Crystal  Space group  Case  Method  Result  expt.
lead strontium tin oxide PbSrSn2O6  P4/mmm  -  MACE-MPA-0 (machine-learned potential)  average volume per atom 14 Å³ per atom  -
strontium ruthenium niobium oxide Sr2RuNbO6  I4/m  -  PBE  average volume per atom 13 Å³ per atom  -
fluorite-type MgF2  Fm-3m  -  PBEsol  mass density 3.438 g/cm³; average nearest-neighbor distance ⟨dNN⟩ 2.138 Å; a-axis lattice constant 4.937 Å; average of the 8 shortest interatomic distances from the Mg site 2.138 Å  MgF2 (tetragonal, P42/mnm): density = 3.177 g/cm³ (single crystal, 298 K)
zirconium nickel zinc germanide Zr2Ni2ZnGe  Amm2  [010] axis strained uniaxially by -2%  PBE  calculated band-gap energy 0.0 eV  -
MoWSe2S2  P3m1  -  PBE+D3(BJ)  average volume per atom 18 Å³ per atom  -
Ag2Li2SeTe  P4mm  -  PBEsol  second-order elastic constant C33 65.03 GPa; second-order elastic constant C44 12.63 GPa; polycrystalline Poisson's ratio ν (Hill average) 0.338; longitudinal wave speed cL in a polycrystal 3.244 km/s; transverse acoustic velocity vT in polycrystalline form 1.607 km/s; θD from the mean sound velocity 198.8 K  -
alpha′-InAg3  Pm-3m  -  PET-MAD-S 1.6 (machine-learned potential)  average volume per atom 18 Å³ per atom  volume = 17.79 Å³/atom (diffraction)
L10 FeNi  P4/mmm  (110) biaxial strain, ε = +1%  LDA  density of electronic states g(E) within roughly 0.2 eV on either side of the Fermi level 0.794 states/eV per atom; mean Fermi velocity ⟨vF⟩ 3.665 10⁵ m/s; spin polarization around the Fermi energy -6.39 %; largest on-site spin moment 2.297 Bohr magnetons; E_strain 1.698 meV per atom; mean in-plane stress σ∥ (positive = tensile) 2.518 GPa  unstrained Fe0.5Ni0.5 (alloy, Fm-3m): ordered moment = 2.6 μB (for Fe, neutron diffraction and magnetometry)